formula, space group, case, experiment, method, remark, volume [Å³/atom]
W4Ag3, Fmm2, -4.5% uniaxial strain along [001], -, DFT (PBE), -, 16.4
Ga2O3 (gallia), R3m, -, "Ga2O3 (C2/m): volume 10.44 Å³/atom (273 K, diffraction)", SevenNet-0 (machine-learned potential), -, 10.6
ordered Ge2.5Si0.5N4, F-43m, +3% isotropic strain within the (111) plane, -, DFT (PBE), -, 10.5
ZrVC2, R-3m, -, -, PET-OMAD-S (machine-learned potential), -, 10.6
matlockite-type BaFCl, P4/nmm, at 1.5 GPa, BaFCl (P4/nmm) at ambient pressure: volume 23.56 Å³/atom (diffraction), DFT (PBE), -, 23.4
Si5C, P3m1, -, -, SCAN, -, 16.7
C15 NbCr2, -, +1% isotropic strain within the (001) plane, unstrained NbCr2 (Fd-3m): volume 14.13 Å³/atom (diffraction), SevenNet-l3i5 (machine-learned potential), -, 14.1
Mg2CdZn2S5, R3m, -, -, DFT (PBEsol), -, 21.6
Ta5TiC3Si3, Cm, -, -, PET-OMAD-S (machine-learned potential), -, 13.6
W2Ta, Fmmm, -, -, PET-OMat-S (machine-learned potential), -, 16.8
CuAu-I Ga0.5Al0.5As, -, -1% isotropic strain within the (001) plane, -, PET-OMAD-S (machine-learned potential), -, 22.6
ordered In0.2Ga0.8P, R3m, -, -, SCAN, -, 21.2
FeCo9, P-6m2, +3% [1-100] uniaxial strain, -, MEAM (force field), -, 11.3
Ca3Ag3P2As, P-6, -3% [1-100] uniaxial strain, -, PET-OMat-S (machine-learned potential), -, 20.5
TaLiS2, P63/mmc, -, -, PET-OMat-S (machine-learned potential), -, 18.8
ordered RuGe0.75Si0.25, R3, -2% isotropic strain within the (0001) plane, -, r2SCAN meta-GGA, -, 13.6
ReMoO6, P4212, -2% biaxial strain in the (100) plane, -, DFT (PBEsol), -, 13.0
Si2GeN4, P1, +1% [010] uniaxial strain, -, PET-OMat-S (machine-learned potential), -, 11.4
NbFeN2, P-4m2, -, -, DFT (PBE), doubtful, 11.4
wurtzite zinc(II) sulfide, P63mc, -, volume 19.81 Å³/atom (diffraction), r2SCAN meta-GGA, -, 19.4
ordered AlP0.8As0.2, I-4, -3% isotropic strain within the (001) plane, -, PET-OMAD-S (machine-learned potential), -, 20.3
SnSi3CGe3, Cm, -, -, PET-OMAD-S (machine-learned potential), -, 19.3
Nb4CoP, P4/mcc, -, volume 15.58 Å³/atom (diffraction), MACE-MPA-0 (machine-learned potential), -, 15.8
BaSnNb2O6, P4/mmm, -3% biaxial strain in the (001) plane, -, DFT (PBEsol), -, 12.8
TiVO4, P-421m, +1% isotropic strain within the (001) plane, -, CHGNet 0.3.0 (machine-learned potential), -, 10.6
fluorite-type stannic oxide, -, -, SnO2 (P42/mnm): volume 11.91 Å³/atom (diffraction), rigid-ion Morse (force field), -, 10.9
rocksalt strontium monoselenide, -, -2.4% [001] uniaxial strain, unstrained SrSe (Fm-3m): volume 30.23 Å³/atom (diffraction), SevenNet-0 (machine-learned potential), -, 30.8
Zn2GaAl3O8, Cm, +1% [010] uniaxial strain, -, DFT (PBEsol), -, 10.1
CsTlCl3 (cesium thallium trichloride), Fm-3m, +1% [111] uniaxial strain, -, r2SCAN meta-GGA, -, 34.9
La3Si2N3O4, Immm, +2.25% isotropic strain within the (001) plane, -, MACE-MPA-0 (machine-learned potential), -, 12.3
fcc aluminium, -, -, volume 16.41 Å³/atom (diffraction), DFT (PBEsol), -, 16.2
Ge2SiC, P-4m2, -, -, PET-MAD-S 1.6 (machine-learned potential), -, 16.4